First-principles data

| crystal | symmetry | case | functional | remark | result | experiment |
|---|---|---|---|---|---|---|
| ordered MoS1.5Te0.5 | P3m1, no. 156 | uniaxially strained by +0.75% along [0001] | PBE+D3(BJ) | - | total energy per atom referenced to zero strain 0.122 meV atom⁻¹; σ (uniaxial, tension positive) 0.487 GPa | - |
| NbPtSe4 | P2/m, no. 10 | P = 2 GPa | DFT (LDA) | - | DOS within ~0.2 eV of EF 0.640 states/eV per atom | - |
| SmFe2BSi | Cmcm | - | DFT-PBE | - | heat of formation -0.41 eV atom⁻¹ | - |
| ordered CdS0.5Se0.5 | P3m1, no. 156 | (11-20) plane strained biaxially by +3%, remaining dimensions unchanged | MACE-MPA-0 (machine-learned potential) | without LO-TO splitting | highest Γ-point phonon frequency 217 cm-1 | - |
| ordered HgS0.25Se0.5Te0.25 | P3m1, no. 156 | - | DFT-PBE | - | cell volume per atom 31.3 Å³/atom | - |
| 2H-Ag | - | starting from hexagonal close packing | DFT-r2SCAN | - | longitudinal sound velocity vl (polycrystalline) 3.787 km/s; vt (polycrystal) 1.732 km/s; θD from elastic constants 224.6 K | Ag (Fm-3m): longitudinal speed of sound = 3.65 km/s (isotropic), transverse speed of sound = 1.66 km/s (polycrystal), Debye temperature = 210 K (calorimetric, specific heat) |
| SnS | - | sheet, -0.75% biaxial strain in its plane | DFT-r2SCAN | doubtful: it relaxed to a cell whose proportions differ from the given one's by over 8% | EA 3.12 eV | - |
| Ge2BiSb3Te8 | Cm, no. 8 | - | DFT-PBE | - | cell volume per atom 31.0 Å³/atom | - |
| MoWO6 | P4/mmm | - | PET-OMat-S (machine-learned potential) | - | frequency of the lowest Γ-point optical mode (negative values denote imaginary frequencies) -314.8 cm-1 | - |
| CoI2 | P4/mmm | - | LDA (VWN) | not the ground state | DOS within ~0.2 eV of EF 1.914 states/eV per atom; mean carrier speed at the Fermi energy 2.282 10⁵ m/s; spin polarisation near the Fermi level -80.32 %; largest atomic spin magnetic moment 1.807 μB | - |
| ordered WSe1.5S0.5 | - | 2D sheet, biaxial strain ε∥ = +2% | PET-OMAD-S (machine-learned potential) | - | total energy per atom referenced to zero strain 11.77 meV atom⁻¹; mean normal membrane stress (tension positive) 2.974 N/m | - |
| β-cristobalite SiO2 | I-42d, no. 122 | (001) plane strained biaxially by +1.5%, remaining dimensions unchanged | DFT-PBE | - | total energy per atom referenced to zero strain 0.508 meV atom⁻¹; mean biaxial stress (tension positive) 0.691 GPa | - |
| T′-La2PdO4 | I4/mmm | - | MACE-MPA-0 (machine-learned potential) | - | cell volume per atom 15.3 Å³/atom | volume = 14.82 Å³/atom (diffraction) |
| BaPbP | P-6m2, no. 187 | keeping the SrPbP lattice | DFT-r2SCAN | - | DOS within ~0.2 eV of EF 0.317 states/eV per atom; mean carrier speed at the Fermi energy 6.601 10⁵ m/s | - |
| In5Cl9 | R-3c | at 3 GPa | revTPSS | - | conduction-band effective mass 0.53 m0 | - |
| Pb2SnNbO6 | P4/mmm | - | DFT-PBEsol | - | DOS within ~0.2 eV of EF 0.368 states/eV per atom | - |
| rutile NbO2 | - | - | WC | - | DOS within ~0.2 eV of EF 0.516 states/eV per atom | - |
| Cd3Y2In3 | P-6m2, no. 187 | - | DFT-PBEsol | - | cell volume per atom 25.7 Å³/atom | - |
| PdNi3GeSi3 | Pm, no. 6 | +1% biaxial strain parallel to (100) | DFT-r2SCAN | - | unit-cell edge length a 5.256 Å; cell parameter along the b axis 3.412 Å; unit cell dimension c 5.867 Å; mass density 6.934 g/cc; mean nearest-neighbour distance 2.314 Å; minimum distance from Ge to its nearest neighbors 2.413 Å | - |
| CdHg2S3 | Cm, no. 8 | - | PET-OMAD-S (machine-learned potential) | - | K0 59 GPa | - |
| CoZnO2 | P3m1 | - | DFT-PBEsol | not the ground state; doubtful: the average over energy may be far from the value at the Fermi level itself, and can even change the other way | DOS within ~0.2 eV of EF 0.571 states/eV per atom | - |
| GeWO5 | Amm2 | - | MACE-MPA-0 (machine-learned potential) | without LO-TO splitting | highest Γ-point phonon frequency 819 cm-1 | - |
| M'-YTaO4 | - | (010) plane strained biaxially by +2%, remaining dimensions unchanged | GLLB-SC | - | calculated energy gap 6.74 eV | YTaO4 (P2/c): optical gap = 5.1 eV (at an unstated temperature, from absorption and luminescence, on a powder) |
| InBPSb | R3m | - | DFT-r2SCAN | - | θD from elastic constants 361.2 K | - |